Computed values

We ran r²SCAN on TaRe2B6 (R-3m) (no spin) and found that its modulus of rigidity is 265 GPa and its elastic modulus (E) is 627 GPa.

When ThSnF6 (P2) is calculated with r²SCAN, the formation enthalpy is -3.62 eV per atom.

We ran GGA-PBE on C49 hafnium disilicide (#63) and found that its average volume per atom is 16.4 Å³ per atom. Measurements on HfSi2 (Cmcm) find a volume of 16.23 Å³/atom (diffraction).

When CsRh3Pb5 (P6/mmm) is calculated with r²SCAN, the net spin moment is 0.00 μB/atom.

When monoclinic sodium lutetium tungstate (#3) is calculated with DD-r2SCANH with spin-orbit coupling, the offset of the lowest direct gap above the band gap computed with DD-r²SCANH is 0.20 eV.

When trigonal Ba2NiF6 (#164) is calculated with GGA-PBE, the net spin moment is 0.00 μB/atom.

We ran r²SCAN on rhombohedral LaYAl2O6 (#155) and found that its average volume per atom is 10.5 Å³ per atom.

We ran r2SCAN+rVV10 on cubic Rb2MnBr6 (#225) and found that its net spin moment is 0.00 μB/atom.

We ran r²SCAN on tetragonal Mn6FeZnSi2 (#87) and found that its largest site-resolved magnetic moment is 3.43 Bohr magnetons, its volume magnetization μ0M is 0.48 T, its magnitude of the spin polarisation P at the Fermi energy is 65 % and its ferromagnetic stabilization energy relative to the lowest competing magnetic order is -127 meV per magnetic atom.

We ran r2SCAN+rVV10 on NbO2Br (Pnma) and found that its theoretical density is 4.91 g/cm³, its energy relative to competing phases is -11 meV/atom and its atomization energy per atom is 5.86 eV per atom.

We ran r2SCAN+U+rVV10 on tetragonal CsMo2Br6Cl (#141) and found that its degree of spin polarisation of a current flowing in the best direction is 0.0 %, its maximum altermagnetic spin splitting is 0.00 eV, its mean altermagnetic band splitting is 0.000 eV and its energy gain of the most stable altermagnetic configuration over the lowest non-altermagnetic one is -1.4 meV per magnetic atom.

When SiH2Se (Pnna) is calculated with r2SCAN+D4, the net spin moment is 0.00 μB/atom.

When tetragonal CeIr2AlSi (#129) is calculated with GGA-PBE, the formation enthalpy is -0.99 eV per atom.

We ran HSEsol on monoclinic Al2TeS2 (#9) and found that its formation enthalpy is -0.93 eV per atom.

When tetragonal CaGd2N2 (#129) is calculated with r²SCAN, the net spin moment is 2.89 μB/atom.

When tetragonal LiInSiTe4 (#82) is calculated with r²SCAN, the theoretical density is 4.57 g/cm³, the energy relative to competing phases is 12 meV/atom and the atomization energy per atom is 3.01 eV per atom.

We ran r²SCAN on cubic MnRuOsSb (#216) and found that its largest site-resolved magnetic moment is 3.79 Bohr magnetons, its volume magnetization μ0M is 0.00 T, its magnitude of the spin polarisation P at the Fermi energy is 0.0 % and its ferromagnetic stabilization energy relative to the lowest competing magnetic order is -12 meV per magnetic atom.

When FeICl (I212121) is calculated with r2SCAN+U, the net spin moment is 0.00 μB/atom.

We ran GGA-PBE on type-a potassium copper fluoride and found that its net spin moment is 0.00 μB/atom.

When trigonal WHg2P2S2 (#156) is calculated with HSE, the theoretical energy band gap is 0.27 eV.

We ran HSE on alpha-osmium tetraphosphide (#14) and found that its theoretical energy band gap is 1.26 eV. Experiment gives it a band gap of 0.4 eV (r, CdP4 type, powder, 300 to 500 K, thermal gap, twice the resistivity activation energy, resistivity vs temperature).

We ran GGA-PBE on L12 TaIr3 (Pm-3m) and found that its formation enthalpy is -0.69 eV per atom.

We ran HSE on orthorhombic cesium strontium chloride (#62) and found that its theoretical min. direct gap is 6.63 eV.

We ran r²SCAN on orthorhombic Cs2PdI5Br (#42) and found that its average volume per atom is 41.3 Å³ per atom.

We ran r²SCAN on tetragonal MnZnP (#129) and found that its formation enthalpy is -0.32 eV per atom.

When MgBe2H6 (Ibam) (compare: mixture) is calculated with GGA-PBEsol, the volume calculated with the PBEsol functional is 8.95 Å³ per atom and the E_form at the PBEsol level is -0.085 eV per atom.

When NiFe5O8 (R-3m) is calculated with r2SCAN+U, the largest site-resolved magnetic moment is 3.95 Bohr magnetons, the volume magnetization μ0M is 0.62 T and the ferromagnetic stabilization energy relative to the lowest competing magnetic order is -156 meV per magnetic atom.

When tetragonal Rb3Mn2Cl7 (#139) is calculated with r2SCAN+rVV10, the formation enthalpy is -2.04 eV per atom.

We ran LAK on trigonal SrZn2P2 (#164) and found that its theoretical density is 4.42 g/cm³ and its energy relative to competing phases is -104 meV/atom.

When cubic LiMg2Ge (#225) is calculated with GGA-PBE, the formation enthalpy is -0.14 eV per atom.

We ran r2SCAN+D4 on monoclinic Mo2TeBr5 (#12) and found that its theoretical density is 5.20 g/cm³ and its energy relative to competing phases is 51 meV/atom.

When monoclinic KTiF4 (#11) is calculated with r2SCAN+U, the largest site-resolved magnetic moment is 0.70 Bohr magnetons, the volume magnetization μ0M is 0.00 T and the ferromagnetic stabilization energy relative to the lowest competing magnetic order is -9 meV per magnetic atom.